At the r²SCAN+U level, the (20-1) surface plane of cobalt(III) oxide (Co$_2$O$_3$) [C2/m, no. 12] shows an IP of 7.05 eV. According to the study of adsorption in HSE06 (starting from r²SCAN's structures), the (001) surface plane of strontium beryllium oxide (SrBe$_4$O$_5$) [C2, no. 5] has a HSE06 adsorption energy of F of 1.94 eV. According to r2SCAN, Hf$_3$GeSi$_5$ (133) [Cmcm, no. 63] has an E$_{surf}$ of 1.51 J/m2. According to r²SCAN+U, potassium vanadium fluoride (KV$_{15}$F$_{48}$) [P-1, no. 2] (remark: the magnetic order is undecided) has a maximum local magnetic moment of 1.56 μB, a magnetization of 0.40 T and an energy of the lowest non-ferromagnetic order relative to the ferromagnetic state of 1 meV per magnetic atom. At the r2SCAN level, TaGaCaSrO$_6$ [Pc, no. 7] shows a V/N of 11.9 Å3/atom. At the r2SCAN level, TaPbO$_2$N (10-10) [P3$_1$, no. 144] shows an E$_{surf}$ of 0.81 J/m2. At the r²SCAN+rVV10 level, Al$_3$CuPN$_5$ [I-42m, no. 121] shows a shear modulus of 123 GPa and a modulus of elasticity of 312 GPa. According to HSE06, Zr$_2$O$_3$Te [Pcca, no. 54] has a calculated minimum vertical gap between the valence and conduction bands of 1.74 eV. According to r2SCAN, Re7Os [Fm-3m] has a crystallographic density D$_x$ of 21.17 g/cm³, an energy relative to the most stable decomposition products of 87 meV/atom, an energy of cohesion of 7.42 eV/atom and a density of states at the Fermi level of 0.80 per eV per atom. At the r2SCAN level, Al$_3$CaSiN$_5$ (100) [P2$_1$, no. 4] shows an IP of 4.21 eV. According to HSE06, rubidium gadolinium lutetium oxide (Rb$_2$GdLuO$_4$) [P2/m, no. 10] has a maximum local magnetic moment of 6.88 μB, a magnetization of 0.00 T and an energy of the lowest non-ferromagnetic order relative to the ferromagnetic state of -1 meV per magnetic atom. At the r²SCAN+rVV10 level, TiS2 [Pnma] shows a V/N of 19.2 Å3/atom. Experimentally, TiS2 (C2/m) has a volume of 39.12 Å³/atom (diffraction). According to r²SCAN+rVV10, Cd4TeSeS2 [I-42m] has a V/N of 28.1 Å3/atom. According to the study of adsorption in HSE06+D4 (starting from r²SCAN's structures), the (10-14) surface plane of scandium hafnium carbide (ScHfC$_2$) [R-3m, no. 166] has an E$_{ads}$(H) from HSE06+D4 of -1.82 eV. According to HSE06, Be$_3$GePN$_5$ [C2, no. 5] has a HSE06 bulk modulus of 231 GPa, a G$_{HSE06}$ of 180 GPa and a Young's modulus calculated with HSE06 of 429 GPa. According to PBEsol, zirconium nickel germanide (Zr$_4$Ni$_3$Ge) [Pmm2, no. 25] has a crystallographic density D$_x$ of 7.58 g/cm³, an energy relative to the most stable decomposition products of 53 meV/atom and a density of states at the Fermi level of 1.00 per eV per atom. According to r2SCAN, K2SrIn3B4SbN4 [P3m1] has a V/N of 22.8 Å3/atom. At the r2SCAN level, ReSbO$_5$ [P2$_1$2$_1$2$_1$, no. 19] shows a V/N of 17.6 Å3/atom. At the r²SCAN+rVV10 level, Zn$_3$Se$_2$S [P3m1, no. 156] shows a shear modulus of 31 GPa and a modulus of elasticity of 82 GPa. At the r2SCAN level, radium hafnium nitride (Ra$_2$Hf$_6$N$_9$) [P-1, no. 2] shows a crystallographic density D$_x$ of 10.60 g/cm³, an energy relative to the most stable decomposition products of -13 meV/atom, an energy of cohesion of 6.65 eV/atom and a density of states at the Fermi level of 0.21 per eV per atom. According to r2SCAN, yttrium indium nitride (Y$_2$InN) [Cmcm, no. 63] (remark: the magnetic order is undecided) has a magnetization M of 0.15 μB per atom. At the r2SCAN level, GeSb$_7$ (001) [Pm, no. 6] (remark: on the GeSb3 side of (001), next to Ge) shows a kinetic barrier to dissociative adsorption of H$_2$O gas with the r2SCAN meta-GGA of 0.38 eV, a r²SCAN barrier height ΔE‡ for dissociating adsorbed H$_2$O of 0.60 eV, a r²SCAN transition state energy for dissociative chemisorption of H$_2$O of 0.38 eV and a DFT-r2SCAN energy of side-by-side H$_2$O dissociation products of -0.83 eV. According to r²SCAN+rVV10, the (01-12) surface plane of silver bismuth oxide (AgBiO$_2$) [R-3m, no. 166] has an IP of 4.43 eV. According to r2SCAN, HfNbO4 [P21/c, no. 14] has a crystallographic density D$_x$ of 8.24 g/cm³, an energy relative to the most stable decomposition products of 39 meV/atom, an energy of cohesion of 7.29 eV/atom and a density of states at the Fermi level of 0.07 per eV per atom. At the r2SCAN level, magnesium zinc nitride (Mg$_2$ZnN$_2$) [I4/mmm, no. 139] shows a crystallographic density D$_x$ of 2.97 g/cm³, an energy relative to the most stable decomposition products of -17 meV/atom and an energy of cohesion of 3.57 eV/atom. At the r2SCAN level, palladium gallium aluminum oxide (PdGa$_5$Al$_3$O$_{14}$) [P1, no. 1] shows a crystallographic density D$_x$ of 5.82 g/cm³ and an energy of cohesion of 5.23 eV/atom. At the r2SCAN level, VGeSi [P4/nmm] shows a maximum local magnetic moment of 0.69 μB, a magnetization of 0.00 T, an absolute value of the spin polarization at E$_F$ of 0.00 % and an energy of the lowest non-ferromagnetic order relative to the ferromagnetic state of -8 meV per magnetic atom. According to r2SCAN, ZnSc$_4$HfAs$_6$O$_{24}$ [C2/m, no. 12] has a magnetization M of 0.00 μB per atom. According to a learned potential, on a structure that the potential relaxed and DFT didn't, Y$_2$Mg$_{11}$ intermetallic [I-43m, no. 217] has a MLIP-relaxed volume (no DFT relaxation) of 24.42 Å3/atom, a ΔE$_f$ with both energy and relaxation from an ML potential instead of DFT of 0.005 eV/atom and an energy relative to competing phases from a machine-learning potential, on a geometry optimized with the potential but not with DFT of 60 meV/atom. According to r2SCAN, the (100) surface of MoFeGe [F-43m] (no spin) has an E$_{vac}$ − E$_F$ of 3.98 eV. At the r2SCAN level, hexagonal Mn5Si3 [P63/mcm] shows a crystallographic density D$_x$ of 5.89 g/cm³, an energy relative to the most stable decomposition products of -60 meV/atom, an energy of cohesion of 4.15 eV/atom and a density of states at the Fermi level of 0.35 per eV per atom. Experiment gives Mn5Si3 (P63/mcm) a density of 5.985 g/cm³ (X-ray). According to G0W0@r²SCAN (with r²SCAN's spin-orbit coupling added), Al$_4$C$_2$SeS [I-4, no. 82] has a calculated min. direct gap (G0W0, incl. SOC) of 2.69 eV and a calculated E$_g$,dir − E$_g$ (G0W0+SOC) of 0.00 eV.